Simulation summary

* InPb (No. 123): PBEsol+SOC mean density of states in a window of roughly ±0.2 eV centred on E_F 0.525 states/eV per atom, average Fermi velocity 10.99 10⁵ m/s
* CuHf (No. 51): HSE06 mean density of states in a window of roughly ±0.2 eV centred on E_F 1.070 states/eV per atom, average Fermi velocity 2.408 10⁵ m/s
* Al₄CuMg (No. 12): MS2 mean density of states in a window of roughly ±0.2 eV centred on E_F 0.348 states/eV per atom
* AlNi₄Y (No. 65): r2SCAN+rVV10 mean density of states in a window of roughly ±0.2 eV centred on E_F 0.523 states/eV per atom
* Cd2Fe3Si (R-3m), +2.4% biaxial strain in the (0001) plane, other dimensions held: HSE06 mean density of states in a window of roughly ±0.2 eV centred on E_F 0.263 states/eV per atom, DOS spin polarization near E_F -40.04 %, largest local magnetic moment (spin contribution) 3.037 μ_B, mean in-plane stress σ_∥ (positive = tensile) 5.312 GPa
* Al₆ScTi (No. 187): optB86b-vdW mean density of states in a window of roughly ±0.2 eV centred on E_F 0.440 states/eV per atom
* CuHgInS₄Si (No. 82): PBEsol mean density of states in a window of roughly ±0.2 eV centred on E_F 0.532 states/eV per atom
* CaCu₄P₂ (No. 166), +0.5% biaxial strain in the (0001) plane: HSE06 mean density of states in a window of roughly ±0.2 eV centred on E_F 0.099 states/eV per atom, strain energy 0.578 meV/atom, mean in-plane stress σ_∥ (positive = tensile) 1.199 GPa
* C₄TaTi₂V (No. 10): PBEsol mean density of states in a window of roughly ±0.2 eV centred on E_F 0.363 states/eV per atom, G_VRH 217.1 GPa, Young's modulus (Voigt–Reuss–Hill average) 524.0 GPa, polycrystalline Poisson's ratio ν (Hill average) 0.207, longitudinal wave velocity of the polycrystalline aggregate 8.633 km/s, aggregate shear-wave velocity V_S 5.248 km/s
* MoTa (No. 12): HSE06 mean density of states in a window of roughly ±0.2 eV centred on E_F 0.566 states/eV per atom
* AuInSc₂ (No. 123), at 1 GPa: LDA mean density of states in a window of roughly ±0.2 eV centred on E_F 0.785 states/eV per atom
* Ge₃Mn₄PbSr₂ (No. 38): PBEsol mean density of states in a window of roughly ±0.2 eV centred on E_F 0.498 states/eV per atom, DOS spin polarization near E_F -5.70 %, G_VRH 42.62 GPa, Young's modulus (Voigt–Reuss–Hill average) 106.9 GPa, largest local magnetic moment (spin contribution) 2.185 μ_B, polycrystalline Poisson's ratio ν (Hill average) 0.254
* AlZn (No. 166): PBEsol mean density of states in a window of roughly ±0.2 eV centred on E_F 0.334 states/eV per atom, orientationally averaged unscreened plasma frequency 10.43 eV, ab-plane unscreened plasma frequency 10.06 eV, Drude plasma energy ħω_p along the c axis 11.12 eV, ρ × λ (directional average) 6.612 10⁻¹⁶ Ω m², product of resistivity and electron mean free path in the ab plane 6.909 10⁻¹⁶ Ω m²
* CuGa2Te4 (P-42m): HSE06 mean density of states in a window of roughly ±0.2 eV centred on E_F 0.378 states/eV per atom
* Mn3Si (Pm-3n), on the lattice of Mo3Si: LDA mean density of states in a window of roughly ±0.2 eV centred on E_F 1.828 states/eV per atom, DOS spin polarization near E_F 60.37 %, largest local magnetic moment (spin contribution) 1.489 μ_B [expt.: unstrained Mn3Si (Fm-3m): ordered moment 0.19 μB (single crystal, for Mn, single-crystal neutron diffraction)]
* Ge₄Pb₃Si (No. 160): HSE06 mean density of states in a window of roughly ±0.2 eV centred on E_F 0.262 states/eV per atom
* L12 Pd₃Pt: LDA mean density of states in a window of roughly ±0.2 eV centred on E_F 1.933 states/eV per atom
* Al₃Ir₂NiTi₃ (No. 189), +4.5% biaxial strain in the (0001) plane: WC mean density of states in a window of roughly ±0.2 eV centred on E_F 0.617 states/eV per atom
* Cu₂Sc₃Zn (No. 123): LDA mean density of states in a window of roughly ±0.2 eV centred on E_F 0.764 states/eV per atom
* TaMo5 (Cmmm): WC mean density of states in a window of roughly ±0.2 eV centred on E_F 0.511 states/eV per atom
* Ga₂V₂Y (No. 139), at 15 GPa: r2SCAN+SOC mean density of states in a window of roughly ±0.2 eV centred on E_F 0.832 states/eV per atom
* MnTa₂V₃ (No. 166): LDA mean density of states in a window of roughly ±0.2 eV centred on E_F 0.469 states/eV per atom
* gamma''-NbNi₃ (No. 139), +0.5% uniaxial strain along [110]: PBEsol mean density of states in a window of roughly ±0.2 eV centred on E_F 0.419 states/eV per atom, average Fermi velocity 4.016 10⁵ m/s, strain energy 0.269 meV/atom, uniaxial stress σ (positive in tension) 1.393 GPa
* AsCu₂Hf₂PSi₂ (No. 99): AM05 mean density of states in a window of roughly ±0.2 eV centred on E_F 0.167 states/eV per atom
* Au₃Fe (No. 59), on the lattice of TaAu3: PBEsol mean density of states in a window of roughly ±0.2 eV centred on E_F 0.772 states/eV per atom, DOS spin polarization near E_F -63.20 %, largest local magnetic moment (spin contribution) 3.233 μ_B [expt.: unstrained Au3Fe (alloy, Fm-3m): ordered moment 3 μB (for Fe, SQUID magnetometry)]
* Mo₄TaW (No. 164): LDA mean density of states in a window of roughly ±0.2 eV centred on E_F 0.478 states/eV per atom
* Au₃W₂Zn (No. 123): r2SCAN mean density of states in a window of roughly ±0.2 eV centred on E_F 0.575 states/eV per atom, orientationally averaged unscreened plasma frequency 6.115 eV, ab-plane unscreened plasma frequency 6.926 eV, Drude plasma energy ħω_p along the c axis 4.028 eV, ρ × λ (directional average) 8.916 10⁻¹⁶ Ω m², product of resistivity and electron mean free path in the ab plane 6.881 10⁻¹⁶ Ω m²
* CaAuAl6 (P4/mmm): LAK mean density of states in a window of roughly ±0.2 eV centred on E_F 0.157 states/eV per atom
* W2HfSi2C5 (P3m1): HSE12 mean density of states in a window of roughly ±0.2 eV centred on E_F 0.399 states/eV per atom
* NV₆ (No. 162): LDA mean density of states in a window of roughly ±0.2 eV centred on E_F 1.378 states/eV per atom
* GaPdRhZn (No. 99): r2SCAN mean density of states in a window of roughly ±0.2 eV centred on E_F 0.311 states/eV per atom, average Fermi velocity 6.138 10⁵ m/s, orientationally averaged unscreened plasma frequency 5.475 eV, ab-plane unscreened plasma frequency 5.813 eV, ρ × λ (directional average) 13.45 10⁻¹⁶ Ω m², product of resistivity and electron mean free path in the ab plane 11.52 10⁻¹⁶ Ω m²
* Pd₂Si₂Y (No. 139), on the lattice of ZrPd2Si2: PBEsol mean density of states in a window of roughly ±0.2 eV centred on E_F 0.541 states/eV per atom